{"compound": "VInSbF6", "space_group": "P3", "system": "-1% biaxial strain in the (0001) plane", "method": "r2SCAN+rVV10", "cell volume per atom [A^3/atom]": 16}
{"compound": "HfZrGe2O8", "space_group": "Cm", "system": "at 5 GPa", "method": "r2SCANh+SOC", "cell volume per atom [A^3/atom]": 12}
{"compound": "γ-TeO2", "system": "-3.6% uniaxial strain along [100]", "method": "AM05", "cell volume per atom [A^3/atom]": 15, "experimental value": "unstrained TeO2 (P212121): volume = 15.23 Å³/atom (diffraction)"}
{"compound": "intermetallic Ba6Sr2CaZn3", "space_group": "Cmm2", "method": "BEEF-vdW", "cell volume per atom [A^3/atom]": 45}
{"compound": "ZrGe2C3", "space_group": "Imm2", "method": "r2SCAN meta-GGA", "cell volume per atom [A^3/atom]": 13}
{"compound": "Sc6InGaN8", "space_group": "R3m", "method": "DFT (PBEsol)", "cell volume per atom [A^3/atom]": 11}
{"compound": "KCs2BP2", "space_group": "I4/mmm", "method": "r2SCAN meta-GGA", "cell volume per atom [A^3/atom]": 39}
{"compound": "rubidium strontium tin telluride Rb2SrSnTe4", "space_group": "I-42m", "method": "HSE12s", "cell volume per atom [A^3/atom]": 40}
{"compound": "Mg2Hg2SSe3", "space_group": "P3m1", "method": "DFT (PBEsol)", "cell volume per atom [A^3/atom]": 27}
{"compound": "ScCo2Sn", "space_group": "Fm-3m", "system": "+3% biaxial strain in the (001) plane", "method": "r2SCAN+rVV10", "cell volume per atom [A^3/atom]": 15, "experimental value": "unstrained ScCo2Sn (Fm-3m): volume = 14.81 Å³/atom (diffraction)"}
{"compound": "lead titanium oxide PbTiO3", "space_group": "P2_1/m", "method": "PET-MAD-S 1.6 (machine-learned potential)", "cell volume per atom [A^3/atom]": 15, "experimental value": "PbTiO3 (P4mm): volume = 12.62 Å³/atom (298 K, diffraction)"}
{"compound": "KH2N", "space_group": "Cm", "method": "r2SCAN meta-GGA", "cell volume per atom [A^3/atom]": 14, "experimental value": "KH2N (P21/m): volume = 13.86 Å³/atom (diffraction)"}
{"compound": "cubic perovskite BaMoO3", "space_group": "Pm-3m", "method": "HSE06 hybrid DFT", "cell volume per atom [A^3/atom]": 13}
{"compound": "BeAl2Te3Se", "space_group": "P1", "method": "r2SCAN+rVV10", "cell volume per atom [A^3/atom]": 27}
{"compound": "L21 NbFe2Al", "method": "DFT-LDA", "cell volume per atom [A^3/atom]": 12}
{"compound": "MoPtTe4", "space_group": "P-3m1", "method": "rVV10", "cell volume per atom [A^3/atom]": 27}